* orthorhombic ordered Al0.5Ga0.5Pd in Cmcm, No. 63: PET-OMat-S (machine-learned potential) volume 14.8 Å³/atom
* trigonal ordered Sn0.0625Ge0.75Si0.1875 in P3m1, No. 156, under biaxial strain of +1.5% in the (0001) plane: GFN1-xTB (tight binding) volume 24.8 Å³/atom
* orthorhombic Ca3GeO in Imma, No. 74: HSE06 hybrid DFT volume 21.0 Å³/atom [expt.: Ca3GeO (Pm-3m): volume 21.14 Å³/atom (diffraction)]
* cubic HfMoCo4 in F-43m, No. 216: r2SCAN meta-GGA volume 12.4 Å³/atom